Computed values

crystal	space group	case	observed	theory	remark	highest zone-center phonon [cm⁻¹]
ScInZr$_{2}$B$_{4}$	Cmmm	-	-	DFT (PBEsol)	without LO-TO splitting	514
BaMgIn$_{3}$	I4mm	-	-	PET-OMAD-S (machine-learned potential)	without LO-TO splitting	250
ordered ZnS$_{0.25}$Se$_{0.75}$	P-43m	-	-	DFT (PBEsol)	without LO-TO splitting	287
CoCuPd8	Cmmm	at 9 GPa	-	EAM (force field)	without LO-TO splitting	256
BaAg$_{2}$GaGe	I-4m2	-	-	DFT (PBEsol)	without LO-TO splitting	166
D022 TaAl3	I4/mmm	-1.5% biaxial strain in the (100) plane, other dimensions held	-	EAM (force field)	without LO-TO splitting	292
NaCl-type chromium monocarbide	-	+1.6% biaxial strain in the (110) plane	-	PET-OMat-S (machine-learned potential)	without LO-TO splitting	397
scheelite-type zirconium orthogermanate	-	+1.5% biaxial strain in the (001) plane, other dimensions held	unstrained ZrGeO4 (I41/a): highest zone-centre phonon = 802 cm⁻¹ (powder, Raman spectroscopy)	r2SCAN meta-GGA	without LO-TO splitting	762
ordered Ga$_{0.625}$Al$_{0.375}$Sb	R3m	-	-	r2SCAN meta-GGA	without LO-TO splitting	330
ordered Cd$_{0.6}$Zn$_{0.4}$S$_{0.8}$Se$_{0.2}$	R3m	-1.5% uniaxial strain along [11-20]	-	HSE06 hybrid DFT	without LO-TO splitting	332
ordered In$_{0.4}$Al$_{0.6}$P$_{0.4}$As$_{0.6}$	R3m	-	-	r2SCAN meta-GGA	without LO-TO splitting	435
lithium metastannate	Cmmm	+1.2% uniaxial strain along [100]	-	r2SCAN meta-GGA	without LO-TO splitting	635
Ba$_{2}$ZrNbO$_{6}$	Fm-3m	-	-	SevenNet-0 (machine-learned potential)	without LO-TO splitting	653
caesium tetrachloropalladate(II)	P4/mmm	-	-	DFT (PBEsol)	without LO-TO splitting	326
27R-SiC	R3m	-1.6% biaxial strain in the (0001) plane	unstrained SiC (3-layer polytype, F-43m): highest zone-centre phonon = 795 cm⁻¹ (Raman)	DFT (PBEsol)	without LO-TO splitting	958
In2B2AsSb3	P-4m2	-	-	r2SCAN meta-GGA	without LO-TO splitting	521